DFT results

ZrLi2O3 (space group #70) by r²SCAN => mass density 4.06 g/cm^3, energy relative to competing phases 34 meV per atom, energy of cohesion 5.82 eV per atom [measured: ZrLi2O3 (C2/c): density 4150 kg/m³ (298 K, theoretical density)]
Mg3Sb2As2O6F6 (space group #42), wavelength: 589 by HSE06 with independent particles => optical absorption coefficient at 589 nm (HSE06 bands) 0 per μm, ion-clamped IPA dielectric constant computed on HSE06 bands 3.09, V_d (HSE06 bands) 33.1
LaCo2As2 (space group I4/mmm) by r²SCAN => average volume per atom 17.3 Å³ per atom [measured: volume 17.21 Å³/atom (298 K, diffraction)]
Sr11Ta3O18 (space group C2/c), (100) surface by RPBE => ΔE_C (RPBE) 4.70 eV
HfMg2Ge5Se12 (space group #149) by r²SCAN => shear elastic modulus 14 GPa, Young's modulus of elasticity 36 GPa
Li7Cu(SO4)4·4H2O (space group P1) by r²SCAN => heat of formation -1.65 eV per atom
IrSe2 (space group #164) by r²SCAN => mass density 9.52 g/cm^3, energy relative to competing phases 86 meV per atom, energy of cohesion 4.39 eV per atom, N(E_F) 0.62 per eV per atom
TaO2F (space group #152) by r²SCAN => shear elastic modulus 76 GPa, Young's modulus of elasticity 190 GPa
MoN (space group #62) by r²SCAN => mass density 9.08 g/cm^3, energy of cohesion 5.72 eV per atom, N(E_F) 0.36 per eV per atom [measured: MoN (hexagonal): density 9.18 g/cm³ (theoretical (full) density)]
Be4CdTe5 (space group #44) by r²SCAN => r2SCAN-calculated ε_inf 7.12
V4CrAl4Ga2SiO24 (space group #1) by HSE06 => computed smallest direct gap 2.78 eV
In3CuGd12O24 (space group #148), (02-21) slab by r²SCAN (remark: may be polar) => surface energy 1.41 J/m^2
KMn2P3O12 (space group #167) by r²SCAN+U => shear elastic modulus 69 GPa, Young's modulus of elasticity 175 GPa
LaCu2In (space group Fm-3m) by r²SCAN => shear elastic modulus 24 GPa, Young's modulus of elasticity 65 GPa
Co2YbSi2 (space group #139) by r²SCAN => shear elastic modulus 103 GPa, Young's modulus of elasticity 249 GPa
Hf4CaO9 (space group #82) by r²SCAN => heat of formation -3.69 eV per atom
TaPd2 (space group Cmcm), (110) surface by r²SCAN => WF 3.88 eV
V6HfO17 (space group #5) by HSE06 => computed energy band gap 3.51 eV
BiPbPt2 (space group #187) by r²SCAN+rVV10 => bulk modulus K 118 GPa
Ni4Mg3P4 (space group #71), (011) slab, spin-restricted by r²SCAN => WF 4.28 eV
Zn2CdF6 (space group #60) by r²SCAN => bulk modulus K 66 GPa
NaCuZnSiS4 (space group I-4) by r²SCAN => average volume per atom 19.8 Å³ per atom
Li2B3C3 (space group #193) by PBEsol => bulk modulus K 135 GPa
AcCsO2 (space group #166), (0001) slab by r²SCAN+rVV10 => surface energy 0.47 J/m^2
Ga6Ag5O12 (space group #59) by r²SCAN => average volume per atom 12.2 Å³ per atom
Zn4Ru3Ni9Ba7KGeAs15 (space group #25) by r²SCAN => bulk modulus K 62 GPa
Ti4Os5Ge (space group P21/m) by r²SCAN => total magnetic moment per atom 0.00 μB per atom
Pd3Pt3SiBi2 (space group #189) by LDA => mass density 14.65 g/cm^3, energy relative to competing phases 101 meV per atom, N(E_F) 0.39 per eV per atom
ScYCaO4 (space group #62) by r²SCAN => average volume per atom 12.6 Å³ per atom
BeCdS2 (space group #33) by r²SCAN+rVV10 => heat of formation -0.99 eV per atom
Hf2Ge8TaMoF32 (space group #2) by r²SCAN+rVV10 (remark: the magnetic order is undecided) => maximum atomic magnetic moment μ_max 1.72 μ_B, volume magnetization μ_0M 0.05 T, FM stabilisation energy against the most favourable competing order 0.0 meV per magnetic atom
CsB3H (space group #139) by PBEsol => mass density 3.71 g/cm^3, energy relative to competing phases -65 meV per atom